Computed values

[r2SCAN+D3(BJ)] AlClIBr [P1]: calculated band gap = 3.70 eV
[TM] Sr2Cu intermetallic [Fm-3m] (remark: doubtful: the average over energy may be far from the value at the Fermi level itself, and can even change the other way): density of states within about 0.2 eV of the Fermi level = 1.061 states/eV per atom
[HSE06 hybrid DFT] NbMoSeTe3 [P3m1], under biaxial strain of +3% in the (0001) plane, other dimensions fixed: magnetic moment = 0.16 μB per atom
[DFT (PBEsol)] β-trisilicon tetranitride [P63/m], -1.5% axial strain in the [11-20] direction: volume = 10.4 Å³ per atom; vs measured: unstrained Si3N4 (P63/m): volume 10.40 Å³/atom (295 K, diffraction)
[HSE06+D3] AlPGeS [P3m1], same cell size and shape as AlPSiS: calculated smallest direct gap = 2.846 eV
[MACE-MPA-0 (machine-learned potential)] Ca6S5Se [C2/m], -1% axial strain in the [100] direction: volume = 23.8 Å³ per atom
[DFT-LDA] BSH [P21/m] (remark: without LO-TO splitting): highest zone-center phonon = 2554 cm⁻¹
[HSE06 hybrid DFT] trimanganese silicide [Fm-3m], -2.4% axial strain in the [001] direction (remark: doubtful): volume = 10.9 Å³ per atom; vs measured: unstrained Mn3Si (Fm-3m): volume 11.67 Å³/atom (diffraction)
[PET-OMAD-S (machine-learned potential)] WN [Fm-3m]: energy relative to the WC type structure = 400.4 meV/atom
[TM] Co3PtAl4 [R3] (remark: doubtful: it includes the strain energy of another functional's geometry): energy of mixing from PtAl and CoAl in the P213 structure = 5.205 meV/atom
[rev-vdW-DF2+SOC] platinum cobalt nickel silicide PtCoNi2Si2 [P4mm], same cell size and shape as PtPdNi2Si2: density of states within about 0.2 eV of the Fermi level = 0.639 states/eV per atom, largest spin moment on one atom = 0.296 μB, largest orbital moment on one atom, in size = 0.044 μB
[r2SCAN meta-GGA] YMnFeSi2 [I-4m2]: density of states within about 0.4 eV of the Fermi level = 0.485 states/eV per atom, spin polarisation near the Fermi level = 15.03 %, largest spin moment on one atom = 2.687 μB
[r2SCAN meta-GGA] WMoRhPt intermetallic [Pmmm] (remark: without LO-TO splitting): highest zone-center phonon = 213 cm⁻¹
[DFT (PBEsol)] Ga5P3Sb2 [R3m], +1.6% axial strain in the [11-20] direction (remark: without LO-TO splitting): highest zone-center phonon = 353 cm⁻¹
[r2SCAN meta-GGA] KAuO [I4/mmm]: calculated smallest direct gap = 2.079 eV
[r2SCAN meta-GGA] BeCu2SiS4 [I-42m], (100) plane strained biaxially by +1%: lowest optical phonon at the zone centre (negative if imaginary) = 108.1 cm⁻¹, mean electronic relative permittivity = 6.575, long-wavelength refractive index (mean over directions) = 2.564
[TASK] Rb5AuO2Te [P4/mmm]: electron effective mass = 1.06 electron masses
[HSE06 hybrid DFT] Ra2LaSbO6 [R-3], +1.5% [11-20] uniaxial strain, lateral dimensions fixed: calculated band gap = 5.42 eV
[DFT (PBEsol)] K2MgCdAs2 [P-4m2]: shear modulus (Hill average) = 18.61 GPa, Young's modulus (Hill average) = 46.00 GPa, elastic constant C11 = 69.96 GPa, elastic constant C12 = 9.55 GPa, elastic constant C13 = 16.05 GPa
[r2SCAN meta-GGA] KMnS2 [I-4m2] (remark: not the ground state): density of states within about 0.2 eV of the Fermi level = 0.404 states/eV per atom, mean Fermi velocity = 3.333 10⁵ m/s, spin polarisation near the Fermi level = 100 %, largest spin moment on one atom = 3.843 μB
[r2SCAN meta-GGA] cesium silver chloride Cs2AgCl7 [I4/mmm], +2.4% [001] uniaxial strain, lateral dimensions fixed: mean distance to the nearest neighbour = 2.623 Å, shortest distance from Cl to its first shell of neighbours = 2.301 Å, longest distance from Cl to its first shell of neighbours = 2.323 Å
[DFT (PBEsol)] Zn6S2TeSe3 [P1], -1.5% axial strain in the [001] direction: calculated smallest direct gap = 1.317 eV
[HSE06 hybrid DFT] V2Al3 intermetallic [C2/m]: density of states within about 0.2 eV of the Fermi level = 0.224 states/eV per atom, shear modulus (Hill average) = 100.8 GPa, Young's modulus (Hill average) = 244.3 GPa, Poisson's ratio (Hill average) = 0.211, longitudinal speed of sound in a polycrystal = 8.039 km/s, transverse speed of sound in a polycrystal = 4.864 km/s
[DFT (PBEsol)] potassium lithium lanthanum phosphide KLi2LaP2 [P-3m1]: static dielectric constant = 20.2
[BEEF-vdW] Zr2Ir3In2 intermetallic [R-3m]: density of states within about 0.2 eV of the Fermi level = 0.355 states/eV per atom
[DFT (PBEsol)] VRhGa intermetallic [I4mm]: bulk modulus = 204 GPa
[HSE06 hybrid DFT] sodium metagallate [I-42d]: calculated band gap = 4.51 eV
[HSE06 hybrid DFT] InGeTe2 [R-3m]: calculated band gap = 0.00 eV
[DFT (PBEsol)] ZrAuGa intermetallic [C2/m]: longitudinal speed of sound in a polycrystal = 4.430 km/s, transverse speed of sound in a polycrystal = 2.243 km/s, elastic Debye temperature = 286.4 K
[PET-OMat-S (machine-learned potential)] lithium carbodiimide [I4/mmm]: mean lattice thermal conductivity at 300 K = 13.65 W/(m K), lattice thermal conductivity across the c axis at 300 K = 13.88 W/(m K), lattice thermal conductivity along the c axis at 300 K = 13.20 W/(m K), mean lattice thermal conductivity at 300 K with a single isotope of each element = 13.86 W/(m K)
[LAK] Hg5SeTe4 [Imm2] (remark: doubtful: it includes the strain energy of another functional's geometry): formation energy = -0.02 eV per atom
[PBEsol+D3(BJ)+U] magnesium zinc oxide MgZnO2 [Cmmm], (001) plane strained biaxially by +0.5%: calculated smallest direct gap = 2.413 eV; vs measured: MgZnO2 (alloy, P63mc): band gap 4.5 eV (film)